Computed values

Ba2BiTaS6 in Fm-3m by DFT (PBE) => E_f -1.20 eV/atom
In₄PO₄I in C2/m, constrained to the Bi₄PO₄I lattice by r2SCAN meta-GGA => nearest-neighbor distance averaged over all atoms 2.329 Å, mean first-shell distance at the In site 2.173 Å
ZnMnSe₂ in Cm by HSE06 hybrid DFT => calculated VBM–CBM gap 2.51 eV
Ga₂CoRu in P4/mmm by PET-OMat-S (machine-learned potential) => bulk modulus B 178 GPa
MoSeTe in P6̄m2, shear strain of +5.4% between the [112̄0] and [11̄00] directions by GW (G0W0@PBE) => calculated VBM–CBM gap 0.74 eV
Cr₂B₂C in Cmcm by DFT (PBE) => E_f -0.10 eV/atom
PtPd3Ni2Si3 in Amm2, -1% uniaxial strain along [001] by PET-OMAD-S (machine-learned potential) => mean atomic volume 13.0 Å³/atom
GaAgCaSb₂ in P3m1, ε_biax = +1% in the (101̄0) plane by SevenNet-0 (machine-learned potential) => mean atomic volume 28.0 Å³/atom
AuSiAs in F4̄3m by DFT (PBE) => lowest optical phonon frequency at Γ (imaginary shown as negative) 130.3 cm-1
As2AlB3N6 in P3m1, at 2 GPa by GFN1-xTB (tight binding) => calculated VBM–CBM gap 0.00 eV
IrV₂Sr₃O₉ in C2/c by PBE+U => lattice constant a 5.592 Å, lattice constant b 9.740 Å, c-axis length 13.91 Å, β angle of the conventional unit cell 91.70 °
Ti3TaSi2Ge2 in Pmmm by PET-OMAD-S (machine-learned potential) => polycrystalline shear modulus in the Voigt-Reuss-Hill approximation 45.20 GPa, VRH Young's modulus 122.3 GPa, Hill-averaged Poisson ratio 0.353, longitudinal wave velocity of the polycrystalline aggregate 5.263 km s⁻¹, shear sound speed (polycrystalline) 2.509 km s⁻¹, elastic Debye temperature θD 339.1 K
WS₃ in Pm3̄m by r2SCAN meta-GGA (remark: doubtful: it includes the strain energy of another functional's geometry) => total energy with respect to the P6/mmm structure 47.91 meV per atom
PdSi in P2₁3 by DFT (PBEsol) => mean atomic volume 14.0 Å³/atom [observed: PdSi (Pnma): volume = 14.65 Å³/atom (diffraction)]
WMo3O12 in Pm, +3.6% shear strain between [100] and [001] by rev-vdW-DF2 => strain energy per atom 1.993 meV per atom, shear stress τ 1.379 GPa
Cd2SiMoO7 in Cm by DFT (PBEsol) => polycrystalline shear modulus in the Voigt-Reuss-Hill approximation 31.99 GPa, VRH Young's modulus 86.48 GPa, Hill-averaged Poisson ratio 0.352, longitudinal wave velocity of the polycrystalline aggregate 5.253 km s⁻¹, shear sound speed (polycrystalline) 2.513 km s⁻¹
ZnLiH₂ in P4/mmm by WC => DOS near EF (about ±0.2 eV) 0.154 states/eV per atom, average Fermi velocity 9.228 10⁵ m/s
GaLiK₄F₈ in C2/m by PET-MAD-S 1.6 (machine-learned potential) => mean atomic volume 14.9 Å³/atom
Zn₂GeGa₅ in P3m1 by r2SCAN meta-GGA => ρ_calc 5.783 g/cm³, nearest-neighbor distance averaged over all atoms 2.544 Å, lattice constant a 4.103 Å, c-axis length 10.87 Å, mean first-shell distance at the Zn site 2.658 Å
Al₃P₂As in P3m1, ε_biax = +1.5% in the (101̄0) plane by GFN1-xTB (tight binding) (remark: without LO-TO splitting) => highest optical phonon frequency at Γ 396 cm-1
CdZnW2O8 in P2, -3% biaxial strain in the (001) plane by DFT (PBEsol) => strain energy per atom 15.23 meV per atom, half-trace of the in-plane stress tensor (compression negative) -6.973 GPa
hexagonal WN in P6̄m2, ε_biax = +2.4% in the (0001) plane by DFT (PBE) => perpendicular strain ε⊥ along the (0001) normal -1.768 %
cubic perovskite CsCaF3 in Pm-3m, +3% biaxial strain in the (001) plane by DFT-LDA (remark: doubtful) => mh* (harmonic average over directions) 3.570 m_e
MoO₃ in Cmcm by rev-vdW-DF2 => lattice constant a 3.768 Å, c-axis length 3.747 Å, ρ_calc 4.697 g/cm³, nearest-neighbor distance averaged over all atoms 1.802 Å, shortest Mo–neighbor distance in the first coordination shell 1.679 Å, longest Mo bond length in the first coordination shell 1.679 Å [observed: MoO3 (Pnma): density = 4.7 g/cm³ (given as relative density)]